CrB-type YbSi (Cmcm) by r2SCAN+rVV10 -> mean atomic volume 21.5 Å3/atom
Cu3Au-type Pt3Sc by r2SCAN+rVV10 -> mean atomic volume 15.6 Å3/atom [lab value: volume = 15.45 Å³/atom (diffraction)]
BiF8In (P6222) by r2SCAN+rVV10 -> mean atomic volume 16.6 Å3/atom
germanium monoxide (Pnma) by r2SCAN+D4 -> mean atomic volume 15.6 Å3/atom
barium zinc germanate (P63) by r2SCAN+rVV10 -> mean atomic volume 15.5 Å3/atom
GaS3Tl3 (C2/c) by optB86b-vdW -> mean atomic volume 26.3 Å3/atom
Cs2Pb2O3 (I213) by r2SCAN -> mean atomic volume 27.1 Å3/atom
KMoNaO4 (Cmcm) by r2SCAN -> mean atomic volume 16.8 Å3/atom
As2Pd2Sr (I4/mmm) by r2SCAN -> mean atomic volume 19.9 Å3/atom
NiSnY (Pnma) by r2SCAN -> mean atomic volume 20.2 Å3/atom [lab value: volume = 20.30 Å³/atom (diffraction)]
BiO7PbRe (R-3) by r2SCAN+rVV10 -> mean atomic volume 16.5 Å3/atom
rock-salt cerium monocarbide by r2SCAN+rVV10 -> mean atomic volume 17.3 Å3/atom
PdSr (Pm-3m) by PBE -> mean atomic volume 26.1 Å3/atom
Ac2O4Zn (Cmce) by r2SCAN -> mean atomic volume 15.0 Å3/atom
LuCo2B2C (I4/mmm), no spin by r2SCAN -> mean atomic volume 10.3 Å3/atom
H3ISr2 (P-3m1) by r2SCAN -> mean atomic volume 19.9 Å3/atom
LaLiTe2 (R-3m) by r2SCAN+rVV10 -> mean atomic volume 31.5 Å3/atom
Cd3SiO5 (P4/nmm) by r2SCAN+rVV10 -> mean atomic volume 12.8 Å3/atom
potassium hexachlorostannate (R-3) by r2SCAN+rVV10 -> mean atomic volume 26.9 Å3/atom [lab value: K2SnCl6 (P4/mnc): volume = 27.61 Å³/atom (diffraction)]
CPb2Zr2 (P-3m1) by r2SCAN -> mean atomic volume 22.7 Å3/atom
AlPdSm (Pnma) by r2SCAN -> mean atomic volume 20.5 Å3/atom
CoPaSi3 (I4mm) by r2SCAN -> mean atomic volume 15.3 Å3/atom
F4LaO2Ta (P63/m) by r2SCAN+rVV10 -> mean atomic volume 14.3 Å3/atom
AgCuBr2 (I-42d) by r2SCAN+rVV10 -> mean atomic volume 25.5 Å3/atom